Computed values

NbWTe4, sheet, +3% uniaxial strain in its plane, at right angles to a shortest lattice vector, other dimensions held by DFT-PBE -> calculated band gap 0.00 eV
MnTe (P6$_3$/mmc, no. 194) by DFT-r2SCAN -> calculated band gap 0.00 eV [experiment: MnTe (NiAs type, P63/mmc): band gap 1.3 eV]
zinc-blende ZnSe (F-43m), +2% uniaxial strain along [111], other dimensions held by DFT-PBE -> calculated band gap 1.08 eV [experiment: unstrained ZnSe (zincblende, F-43m): band gap 2.7 eV (298 K)]
Janus SnSSe (P3m1, no. 156), +1% biaxial strain in the (0001) plane by GW (G₀W₀@PBE) -> calculated band gap 1.16 eV [experiment: SnSSe (alloy, P-3m1): band gap 1.59 eV (nanostructure, diffuse reflectance)]
As$_4$SeS (P$\bar{3}$m1, no. 164) by DFT (LDA) -> calculated band gap 0.00 eV
ReAuZn$_2$ (P4/mmm, no. 123) by LDA (VWN) -> calculated band gap 0.00 eV
B2 AgMg, on the lattice of AgCd by DFT-PBEsol -> calculated band gap 0.00 eV [experiment: unstrained AgMg (Pm-3m): band gap 0 eV (metallic, no gap)]
Sn$_6$Pb$_2$SSe$_5$Te$_2$ (Pm, no. 6) by PBE0@PBE (remark: doubtful: the k-points may have missed a band edge, or a crossing of bands) -> calculated band gap 1.73 eV